First-principles data

formula, symmetry, case, method, remark, result, experiment
2H-tantalum disulphide, -, -, r2SCAN+D3(BJ), -, atomic volume 19 Å3/atom, volume 19.18 Å³/atom (diffraction)
HfTiSi2, Pmc21, "titanium-site vanadium, 1 in 8", r2SCAN+rVV10, -, mean density of states in a window of roughly ±0.4 eV centred on EF 0.352 states/eV per atom, -
InAl4, I4/mmm, "(110)-oriented surface, 4.2 Å film", DFT-PBEsol, doubtful, mean density of states in a window of roughly ±0.2 eV centred on EF 0.553 states/eV per atom, -
HfO2 (hafnium(IV) oxide), Pbca, -, PET-OMAD-S (machine-learned potential), -, atomic volume 11 Å3/atom, volume 11.04 Å³/atom (diffraction)
CoNi, R-3m, "(10-10)-oriented surface, 5.6 Å film", PET-OMat-S (machine-learned potential), -, γ_surf 2.4 J m-2, -
Na6PbO5, I4mm, "(100) surface, 11.7 Å film", optB88-vdW, -, electron affinity 3.7 eV, -
Mg3Cd, -, "(0001) surface slab, about 10 Å thick, with Au for the outermost Cd", optB86b-vdW, -, workfunction 4.0 eV, -
Hf5Zr3C2N6, Pm, -, PET-OMAD-S (machine-learned potential), -, atomic volume 12 Å3/atom, -
TiSiCSn, P3m1, -, DFT-PBE, -, theoretical VBM–CBM gap 0.0 eV, -
SnO2, P42/nmc, "(100) surface, 14.4 Å film", DFT-PBE, -, electron affinity 6.3 eV, SnO2 (P42/mnm): electron affinity 4.9 eV
InSbSTe2, R3m, -, PBE+D3(BJ), -, formation energy from the elements -0.2 eV atom⁻¹, -
rutile titanium(IV) oxide, P42/mnm, "(100)-oriented surface, 4.6 Å film", WC, -, electron affinity 4.9 eV, "TiO2 (rutile, P42/mnm): electron affinity 4 eV (single crystal, vacuum-reduced n-type, derived using Au work function 4.9 eV, Au Schottky barrier height)"
InGaSSe, R3m, -, SevenNet-0+D3(BJ) (machine-learned potential), without LO-TO splitting, ω_max(Γ) 275 1/cm, -
SnSiO4, P21, "point defect Cl_O (site 3 of 8), 1 in 16", PBE+D3, doubtful: it includes the strain energy of another functional's geometry, substitution energy E_sub 3.6 eV, -
rock-salt yttrium monosulphide, Fm-3m, -, DFT-PBE, -, formation energy from the elements -2.0 eV atom⁻¹, -
half-Heusler TiNiSi, -, "(110)-oriented surface, 9.8 Å film", SevenNet-l3i5 (machine-learned potential), -, γ_surf 1.9 J m-2, -
hexagonal Gd2O3, P-3m1, "(0001) surface, 17.5 Å film", DFT (r2SCAN), doubtful: it includes the strain energy of another functional's geometry, γ_surf 0.9 J m-2, -
TiCrSb2, P-3m1, "(11-20)-oriented surface, 4.0 Å film", DFT-PBE, doubtful: it includes the strain energy of another functional's geometry, γ_surf 0.9 J m-2, -
rutile VO2, P42/mnm, "(100) surface, 9.1 Å film", DFT-PBE, -, workfunction 5.6 eV, VO2 (P21/c): work function 4.81 eV
AlVO4 (aluminium orthovanadate), I-4m2, "(100)-oriented surface, 7.4 Å film", DFT-PBE, -, mean nearest-neighbour distance 1.755 angstrom; slab thickness between the outermost nuclei 8.527 angstrom; minimum distance between any two atoms 1.593 angstrom, -
CsRbSCl6, F-43m, "point defect Se_S, 1 in 4", DFT-PBEsol, -, substitution energy E_sub -1.1 eV, -
SnGe4STe4, Cm, "point defect Se_Te (site 2 of 4), 1 in 12", HSE06@PBE, -, theoretical maximum gap around the Fermi energy 0.863 eV; theoretical occupied-unoccupied gap 0.863 eV, -
AgCuF4, P21/c, -, DFT-PBE, -, lattice constant a 5.121 angstrom; unit cell dimension b 5.537 angstrom; unit-cell parameter c 5.997 angstrom; theoretical density 4.863 g/cm³; mean nearest-neighbour distance 1.919 angstrom; angle β between the conventional lattice vectors a and c 96.48 °, -
PtPdSe4, P21/c, -, DFT (r2SCAN), doubtful: it includes the strain energy of another functional's geometry, formation energy from the elements -0.3 eV atom⁻¹, -
Mg2SnSiN4, I-4, "(100)-oriented surface, 11.8 Å film", r2SCAN+D3(BJ), doubtful: it includes the strain energy of another functional's geometry, γ_surf 3.3 J m-2, -
Co (cobalt metal), -, "(111) surface slab, about 8 Å thick", DFT-PBE, -, lattice constant a 2.495 angstrom; mean nearest-neighbour distance 2.435 angstrom; vertical height h between the lowest and highest atoms 6.017 angstrom, -
SeS5, C2, -, optB88-vdW, -, mixing energy relative to Se and S in the P3121 structure 13.24 meV per atom, -
Pt3S2Se4, C2/m, "point defect V_Se (q = 0) (site 1 of 2), 27-atom cell", PBE+D3(BJ), -, mean outward relaxation of the nearest neighbours around the defect -0.026 angstrom; largest displacement of a host atom 0.065 angstrom, -
BiSbTe3, R3m, "sheet, 2 layers", vdW-DF-cx, doubtful, VBM depth below vacuum 4.9 eV, -
TaNbN2, Pmm2, -, BLYP, doubtful: it includes the strain energy of another functional's geometry, formation energy from the elements -1.3 eV atom⁻¹, -
CuAlSe2 (copper aluminum selenide), Amm2, "2D sheet, 1 layer", rev-vdW-DF2, -, workfunction 4.6 eV, -
TaMo2ReS8, Pmm2, -, r2SCAN+rVV10, -, lattice constant a 3.187 angstrom; unit cell dimension b 12.44 angstrom; unit-cell parameter c 5.521 angstrom, -